Computed values

Task: estimate the r²SCAN result for a neutral interstitial lithium atom in rock-salt magnesium oxide (54-atom cell).
Answer: calculated widest gap near the Fermi level 5.757 eV and calculated gap between filled and empty levels 0.000 eV
Measurements on undoped MgO (Fm-3m) find a band gap of 7.8 eV.

Q: What does GGA-PBEsol give for aluminum at the silicon position in magnesium metasilicate (MgSiO$_3$) (C2/m) (16.7% Al)?
A: The calculated widest gap near the Fermi level is 4.558 eV and the calculated gap between filled and empty levels is 0.000 eV.
When undoped MgSiO3 (enstatite, Pbca) is measured, the band gap is 8.8 eV (300 K, normal-incidence specular reflectance).

Q: What does HSE give for barium at the cesium position (15-fold site) in Cs$_4$PdPtC$_4$ (P$\bar{3}$m1) (25% Ba)?
A: The calculated widest gap near the Fermi level is 1.578 eV, the calculated gap between filled and empty levels is 0.000 eV and the largest spin moment on one atom is 0.056 μB.

Task: estimate the HSE result for phosphorus at the sulfur position in HfSSe (P$\bar{3}$m1) (1 in 8).
Answer: calculated widest gap near the Fermi level 1.046 eV and calculated gap between filled and empty levels 0.000 eV